Compound & Symmetry & System & Functional & Calculated band gap [eV] & observed \\
\hline
GaAlO₃ & R3c, #161 & +1% [1-100] uniaxial strain, lateral dimensions fixed & r2SCAN & 4.6 & GaAlO3 (alloy, R-3c): band gap = 6.45 eV (film, XPS energy-loss onset) \\